First-principles data

WMoO6 (P4cc, tetragonal) was studied in HSE06, where its calculated band gap equals 1.89 eV. Within LDA, GaSnTe2 (P4/mmm, tetragonal) is found to have a calculated band gap of 0.00 eV. Experimentally, SiO2 (phase not stated) has a band gap of 9.0 eV (300 K). silica (P6_322, hexagonal) was studied in HSE06, where its calculated band gap equals 7.23 eV. Within PBE, rhodium monoboride(10-10) surface (P6_3/mmc, hexagonal) (11.6 Å slab) is found to have a calculated band gap of 0.00 eV. Within HSE06@PBE, magnesium acetylide(001) surface (I4/mmm, tetragonal) (5.6 Å slab) is found to have a calculated band gap of 4.56 eV. Bi4Se3S2Te (Cm, monoclinic) was studied in HSE06, where its calculated band gap equals 0.67 eV. Within HSE06@PBE, the (110) surface of thortveitite-type Mg2As2O7 (C2/m) (15.5 Å film) (remark: doubtful: the cells may differ in a second way, such as a distortion that only some of them made, so their differences needn't come from the stated change) is found to have a calculated band gap of 5.02 eV. Within TPSS, a (100) thin film of Ga2PAs (t_film ≈ 8 Å, surface ∥ parent {11-20}_hex, Sb replacing the outermost As) is found to have a calculated band gap of 1.46 eV. Experimentally, bulk Bi2Se3 (tetradymite, R-3m) has a band gap of 0.27 eV (298 K). bismuth selenide(100) surface (Pnma, orthorhombic) (11.6 Å slab) was studied in HSE06, where its calculated band gap equals 1.50 eV. Measurements on bulk KO3Cl (P21/m) find a band gap of 8.0 eV (reflection and photoemission yield spectra). KO3Cl(100) surface (Pnma, orthorhombic) (20.7 Å slab) was studied in PBE, where its calculated band gap equals 5.34 eV. NbWSi4 (P-1, triclinic) was studied in r2SCAN, where its calculated band gap equals 0.00 eV. Within WC, Pt2GeSi(100) surface (Pmn2_1, orthorhombic) (5.4 Å slab) is found to have a calculated band gap of 0.00 eV. As measured, bulk RbBr (NaCl structure, Fm-3m) has a band gap of 7.2 eV. Within HSE06, B2 rubidium bromide(110) surface (11.5 Å slab) is found to have a calculated band gap of 4.73 eV. Sn3Ge5 (P-43m) was studied in PBEsol, where its calculated band gap equals 0.00 eV. In experiments on Al0.5In0.5N (alloy, wurtzite, P63mc), the optical gap is 2.56 eV (film, sputtered on sapphire, degenerate n-type 10^20-10^21 cm-3, Burstein-Moss shifted). Within PBEsol, InAlN2(11-20) surface (P3m1, trigonal) (10.0 Å slab) is found to have a calculated band gap of 0.95 eV. Experiment gives bulk BaSiN2 (Cmce) an optical gap of 4.1 eV (roughly, at an unstated temperature). Within HSE06@PBE, BaSiN2(001) surface (Cmce, orthorhombic) (7.6 Å slab) is found to have a calculated band gap of 2.84 eV. Measurements on bulk InP (zincblende, F-43m) find a band gap of 1.34 eV (298 K, direct). Within HSE06@PBE, the (110) surface of zinc-blende InP (F-43m) (12.6 Å film) is found to have a calculated band gap of 1.57 eV. TaWSi4(010) surface (Cmmm, orthorhombic) (15.9 Å slab) was studied in PBEsol, where its calculated band gap equals 0.00 eV. A (110) thin film of NaBi (~12 Å slab cut parallel to {100} of the cubic parent structure, with Cd occupying the outermost Na sites) was studied in RPBE, where its calculated band gap equals 0.00 eV. Within PBEsol, NiAg3In2 (Pm, monoclinic) is found to have a calculated band gap of 0.00 eV. Within HSE06@PBE, an atomically thin sheet of Hf3ZrSe8 (P2/m, monoclinic) (2-layer-thick film) is found to have a calculated band gap of 1.12 eV. TaNbC2(010) surface (C2/m, monoclinic) (6.3 Å slab) was studied in PBEsol, where its calculated band gap equals 0.00 eV. cobalt monophosphide(001) surface (Pnma, orthorhombic) (5.5 Å slab) was studied in PBE, where its calculated band gap equals 0.00 eV. In experiments on bulk KI (rocksalt, Fm-3m), the band gap is 6.2 eV. Within HSEsol, B2 potassium iodide(110) surface (12.3 Å slab) is found to have a calculated band gap of 3.94 eV.